DFT results

Q: What does LDA give for Ta2AlGaB2 [Pm, #6]?
A: The calculated energy gap is 0.0 eV.

Q: What does r²SCAN give for ScZnRhO4 [Imma, #74] (-0.75% (100) biaxial strain)?
A: The cell volume per atom is 11 Å^3/atom.

Task: estimate the HSE06 result for InAl2AsBi2 [P3m1] (remark: without LO-TO splitting).
Answer: highest optical phonon frequency at Γ 308 1/cm

Task: estimate the PET-OMAD-S (machine-learned potential) result for MgZr2In [Cmmm, #65].
Answer: cell volume per atom 21 Å^3/atom

Task: estimate the GFN1-xTB (tight binding) result for Ga4PAs2Sb [P-4m2, #115].
Answer: B0 60 GPa

Task: estimate the PET-OMat-S (machine-learned potential) result for CdNi2AuN [P4/mmm] (remark: without LO-TO splitting).
Answer: highest optical phonon frequency at Γ 483 1/cm

Task: estimate the r²SCAN result for YTlSTe [R3m, #160].
Answer: lowest zone-center optical phonon frequency (negative if imaginary) 45.73 1/cm, orientation-averaged phonon thermal conductivity at 300 K 1.319 W/m-K, phonon thermal conductivity perpendicular to the c-axis at 300 K 1.593 W/m-K and mean κ_lat of the monoisotopic crystal at T = 300 K 1.323 W/m-K

Task: estimate the PET-OMat-S (machine-learned potential) result for HfCuSn [P6_3mc, #186].
Answer: lowest zone-center optical phonon frequency (negative if imaginary) 93.18 1/cm

Q: What does PET-OMAD-S (machine-learned potential) give for ZrNbV4 [F-43m, #216] (remark: without LO-TO splitting)?
A: The highest optical phonon frequency at Γ is 319 1/cm.

Q: What does r²SCAN give for LiScAuGa [F-43m, #216]?
A: The formation energy from the elements is -0.7 eV atom⁻¹.

Task: estimate the PET-OMat-S (machine-learned potential) result for ilmenite-type ZnGeO3 (+1.5% (11-20) biaxial strain).
Answer: strain energy per atom 3.598 meV/atom and average in-plane stress (tensile positive) 3.093 GPa

Task: estimate the PBEsol result for BaZn2GeSi [I4mm, #107].
Answer: ρ0λ within the basal plane 25.24 10⁻¹⁶ Ω m², bulk resistivity × MFP, c direction 37.94 10⁻¹⁶ Ω m², Poisson's ratio (Hill) 0.219, longitudinal acoustic velocity (polycrystalline average) 4.599 km/s, polycrystalline transverse sound velocity 2.760 km/s and elastic-constant Debye temperature TD 333.3 K

Task: estimate the r²SCAN result for HfTi2Al4 [I4/mmm, #139].
Answer: 300 K lattice-scattering resistivity in the basal plane 39.04 micro-ohm cm, e-ph resistivity at 300 K (I ∥ c) 20.21 micro-ohm cm, electron-phonon coupling strength λ 0.397 and electron mean free path at 300 K 4.759 nm

Task: estimate the r²SCAN result for zinc-blende CdS [F-43m, #216] (remark: without LO-TO splitting).
Answer: highest optical phonon frequency at Γ 230 1/cm
In experiments on CdS (F-43m), the highest zone-centre phonon is 246 cm⁻¹ (film, 4.1 nm, 100 K, in situ resonant Raman).

Q: What does r²SCAN give for Ba3GeO5 [P-43m]?
A: The theoretical density is 5.426 g/cm³, the average nearest-neighbour interatomic distance is 2.188 Å, the unit-cell edge length a is 5.570 Å and the Ba-site bond length averaged over the 6 nearest neighbours is 2.727 Å.
When Ba3GeO5 (tetragonal) is measured, the density is 5.79 g/cm³.

Task: estimate the MACE-MPA-0 (machine-learned potential) result for TiNb2Ru5Al2 [P4/mmm].
Answer: VRH shear modulus G 90.56 GPa, aggregate Young's modulus Y (VRH) 238.4 GPa, C11 338.6 GPa, C12 137.8 GPa, C13 165.6 GPa and C33 329.0 GPa